Calculations on orthorhombic ScTi [#51] with r2SCAN yield a density ρ of 3.726 g/cm3, a mean nearest-neighbour (NN) spacing of 2.931 Å, a mean separation ⟨d⟩ between titanium and its 12 closest neighbors of 3.070 Å and a mean separation ⟨d⟩ between scandium and its 12 closest neighbors of 3.104 Å. With r2SCAN, we obtain for Ga2S3 [R-3c] a density ρ of 4.304 g/cm3, a mean nearest-neighbour (NN) spacing of 2.390 Å, a lattice parameter along the a axis of 6.147 Å, a lattice parameter c of 16.67 Å and a mean Ga-site bond distance (CN = 6) of 2.466 Å. As measured, Ga2S3 (Cc) has a density of 3.6 g/cm³. Calculations on CrMoNi8 [P4/m] with r2SCAN yield a density ρ of 9.396 g/cm3, a mean nearest-neighbour (NN) spacing of 2.462 Å, a lattice parameter along the a axis of 5.596 Å, a lattice parameter c of 3.485 Å, a mean separation ⟨d⟩ between molybdenum and its 12 closest neighbors of 2.513 Å and a mean separation ⟨d⟩ between chromium and its 12 closest neighbors of 2.464 Å. With r2SCAN, we obtain for ScTi2Al4 [I4/mmm] a density ρ of 3.382 g/cm3, a mean nearest-neighbour (NN) spacing of 2.705 Å, a lattice parameter along the a axis of 6.730 Å, a lattice parameter c of 5.390 Å and a mean Sc-site bond distance (CN = 4) of 2.873 Å. With HSE06, we obtain for monoclinic Cd2ZnSeSTe [#5] a density ρ of 5.282 g/cm3, a mean nearest-neighbour (NN) spacing of 2.541 Å, a lattice parameter along the a axis of 6.046 Å, a unit cell dimension b of 18.19 Å, a lattice parameter c of 6.047 Å and a ∠(a, c) of the conventional cell of 90.64 °. With r2SCAN, we obtain for monoclinic Fr3AtI2Br3Cl3 [#8] a density ρ of 5.068 g/cm3, a mean nearest-neighbour (NN) spacing of 2.912 Å, a lattice parameter along the a axis of 17.58 Å, a unit cell dimension b of 6.593 Å, a lattice parameter c of 8.740 Å and a ∠(a, c) of the conventional cell of 106.9 °. With r2SCAN, we obtain for orthorhombic PbCd4Te4Se [#44] a density ρ of 5.719 g/cm3, a mean nearest-neighbour (NN) spacing of 2.799 Å, a lattice parameter along the a axis of 4.683 Å, a unit cell dimension b of 23.22 Å, a lattice parameter c of 6.655 Å and a mean separation ⟨d⟩ between tellurium and its 4 closest neighbors of 2.885 Å. With r2SCAN, we obtain for tetragonal Zr2AgGa [#123] a density ρ of 7.822 g/cm3, a mean nearest-neighbour (NN) spacing of 2.944 Å, a lattice parameter along the a axis of 3.072 Å, a lattice parameter c of 8.097 Å and a mean Ga-site bond distance (CN = 12) of 2.970 Å. With r2SCAN, we obtain for tetragonal Cu2GaAlSe4 [#82] a density ρ of 5.159 g/cm3, a mean nearest-neighbour (NN) spacing of 2.412 Å, a lattice parameter along the a axis of 5.603 Å, a lattice parameter c of 11.07 Å and a mean Se-site bond distance (CN = 4) of 2.416 Å. Calculations on rock-salt TaC [Fm-3m] (+1.6% biaxial strain in the (110) plane) with r2SCAN yield a density ρ of 14.12 g/cm3, a mean nearest-neighbour (NN) spacing of 2.238 Å, a distance from carbon to the closest atom in its first coordination shell of 2.238 Å, a longest C bond length in the first coordination shell of 2.267 Å and a strain perpendicular to the (110) plane of -1.023 %. Experiment gives unstrained TaC (fcc, Fm-3m) a density of 14.48 g/cm³. Calculations on orthorhombic CdHg3Te4 [#38] with PBEsol yield a density ρ of 6.961 g/cm3, a mean nearest-neighbour (NN) spacing of 2.793 Å, a lattice parameter along the a axis of 4.605 Å, a unit cell dimension b of 11.29 Å, a lattice parameter c of 11.24 Å and a mean separation ⟨d⟩ between cadmium and its 4 closest neighbors of 2.824 Å. With HSE06, we obtain for ScRhCd4 [F-43m] a density ρ of 8.497 g/cm3, a mean nearest-neighbour (NN) spacing of 2.892 Å, a lattice parameter along the a axis of 7.759 Å and a mean separation ⟨d⟩ between cadmium and its 6 closest neighbors of 2.743 Å. Calculations on monoclinic Bi4Se3STe2 [#6] with r2SCAN+D3(BJ) yield a density ρ of 7.427 g/cm3, a mean nearest-neighbour (NN) spacing of 2.895 Å, a lattice parameter along the a axis of 7.301 Å, a unit cell dimension b of 4.214 Å, a lattice parameter c of 10.18 Å and a ∠(a, c) of the conventional cell of 103.8 °. With r2SCAN, we obtain for trigonal Ba3Au2Hg2As4 [#164] a density ρ of 8.204 g/cm3, a mean nearest-neighbour (NN) spacing of 2.874 Å, a lattice parameter along the a axis of 4.577 Å, a lattice parameter c of 16.81 Å and a mean Hg-site bond distance (CN = 4) of 2.778 Å. Calculations on trigonal Dy2O2Se [#164] with PBEsol yield a density ρ of 8.607 g/cm3, a mean nearest-neighbour (NN) spacing of 2.393 Å, a lattice parameter along the a axis of 3.793 Å, a lattice parameter c of 6.751 Å and a mean Dy-site bond distance (CN = 4) of 2.258 Å. As measured, Dy2O2Se (P-3m1) has a = 3.832 Å (single crystal, 100 K, single-crystal X-ray diffraction). Calculations on orthorhombic Li2AgAuHfS4 [#23] with r2SCAN yield a density ρ of 5.253 g/cm3, a mean nearest-neighbour (NN) spacing of 2.458 Å, a lattice parameter along the a axis of 5.913 Å, a unit cell dimension b of 6.061 Å, a lattice parameter c of 11.03 Å and a mean Hf-site bond distance (CN = 4) of 2.399 Å. With r2SCAN, we obtain for orthorhombic HfSnO4 [#30] a density ρ of 8.286 g/cm3, a mean nearest-neighbour (NN) spacing of 2.031 Å, a lattice parameter along the a axis of 5.220 Å, a unit cell dimension b of 4.858 Å, a lattice parameter c of 5.709 Å and a mean separation ⟨d⟩ between tin and its 6 closest neighbors of 2.073 Å. With r2SCAN, we obtain for Ba3As2Bi [P-62m] a density ρ of 5.378 g/cm3, a mean nearest-neighbour (NN) spacing of 3.068 Å, a lattice parameter along the a axis of 9.039 Å, a lattice parameter c of 6.728 Å and a first-shell ⟨d⟩ at the Bi site of 2.980 Å. Calculations on cubic Na3ScO3 [#221] with r2SCAN yield a density ρ of 3.030 g/cm3, a mean nearest-neighbour (NN) spacing of 2.230 Å, a lattice parameter along the a axis of 4.460 Å and a mean Sc-site bond distance (CN = 6) of 2.230 Å. Calculations on tetragonal IrPd2NiGe2 [#115] with r2SCAN yield a density ρ of 11.60 g/cm3, a mean nearest-neighbour (NN) spacing of 2.427 Å, a lattice parameter along the a axis of 3.701 Å, a lattice parameter c of 6.362 Å and a mean Ir-site bond distance (CN = 8) of 2.522 Å. Calculations on tetragonal BaAgSi3 [#107] with r2SCAN yield a density ρ of 5.213 g/cm3, a mean nearest-neighbour (NN) spacing of 2.732 Å, a lattice parameter along the a axis of 4.491 Å, a lattice parameter c of 10.41 Å and a mean Ag-site bond distance (CN = 5) of 2.604 Å. Calculations on cubic TaHfWMo [#216] with r2SCAN yield a density ρ of 15.25 g/cm3, a mean nearest-neighbour (NN) spacing of 2.828 Å, a lattice parameter along the a axis of 6.530 Å and a mean Hf-site bond distance (CN = 8) of 2.828 Å. Calculations on rhombohedral Cu2Ni4Sn3Sb3 [#155] with r2SCAN yield a density ρ of 8.556 g/cm3, a mean nearest-neighbour (NN) spacing of 2.542 Å, a lattice parameter along the a axis of 6.914 Å, a lattice parameter c of 15.23 Å, a mean separation ⟨d⟩ between nickel and its 8 closest neighbors of 2.604 Å and a mean separation ⟨d⟩ between copper and its 8 closest neighbors of 2.618 Å. Calculations on As2Te3 [Pnma] with rVV10 yield a density ρ of 5.589 g/cm3, a mean nearest-neighbour (NN) spacing of 2.762 Å, a lattice parameter along the a axis of 13.67 Å, a unit cell dimension b of 4.094 Å, a lattice parameter c of 11.31 Å and a first-shell ⟨d⟩ at the Te site of 2.801 Å. Experimentally, As2Te3 (monoclinic, C2/m) has a density of 6 g/cm³ (single crystal, 293 K).